Computed values

Compound	Symmetry	System	lab value	Method	Result
orthorhombic PtI$_2$	Pnnm	-	-	r2SCAN+D4	volume 34.0 Å³/atom
tetragonal Bi$_2$IrRhZr$_2$	I$\bar{4}$2d	-	-	r2SCAN+rVV10	mass per unit volume 11.33 g/cm3; E$_{hull}$ (compound itself excluded from the hull) 0 meV per atom; cohesive energy 5.89 eV atom⁻¹
tetragonal YAsTe	P4/nmm	-	-	r2SCAN+rVV10	net magnetic moment μ 0.00 μ_B/atom
tetragonal YC2	I4/mmm	compare: mixture	volume = 13.95 Å³/atom (diffraction), formation enthalpy = -26 kcal/mol, or -0.376 eV/atom (298.15 K)	RPBE	volume V from the Hammer–Hansen–Nørskov functional (RPBE) 14.33 Å³/atom; ΔE$_f$ (RPBE) -0.192 eV atom⁻¹
monoclinic TiKPSe$_5$	C2/m	-	-	r2SCAN+rVV10	calculated Kane energy parameter of the lowest vertical band-to-band transition 0.10 eV
ScCuBe4	P-6m2	-	-	r2SCAN	mass per unit volume 3.61 g/cm3; E$_{hull}$ (compound itself excluded from the hull) 9 meV per atom; cohesive energy 4.06 eV atom⁻¹; N(E$_F$) 0.33 per eV per atom
defect chalcopyrite HgGa2Se4	I-4	-	-	r2SCAN+rVV10	lowest optical phonon frequency ω$_{opt}$(Γ) 49 1/cm; highest zone-centre phonon wavenumber with the longitudinal-optical (LO) correction 274 1/cm; reciprocal effective permittivity for polarons (1/ε∞ − 1/ε0) 0.0502
NaYS2	R-3m	-	-	r2SCAN, of the electrons alone	optical anisotropy Δn 0.253; RI 2.186
rhombohedral Li$_3$Ge	R3m	-	-	r2SCAN	photon-energy span of the hyperbolic band 0.28 eV; C* (CIE L*C*h) 18; CIE L* 68; redness (a*) 12; b* 14; plasma energy (minimum over polarisation directions) 1.45 eV
rhombohedral Ag$_2$Ba$_2$I	R$\bar{3}$m	-	-	r2SCAN+rVV10, from the optical spectrum	plasma frequency ω$_p$ of the free electrons 3.20 eV
monoclinic SnCaCs$_2$O$_4$	P2$_1$/m	-	-	r2SCAN	mass per unit volume 4.74 g/cm3; cohesive energy 4.35 eV atom⁻¹
rhombohedral YCsO$_2$	R$\bar{3}$m	-	-	r2SCAN	net magnetic moment μ 0.00 μ_B/atom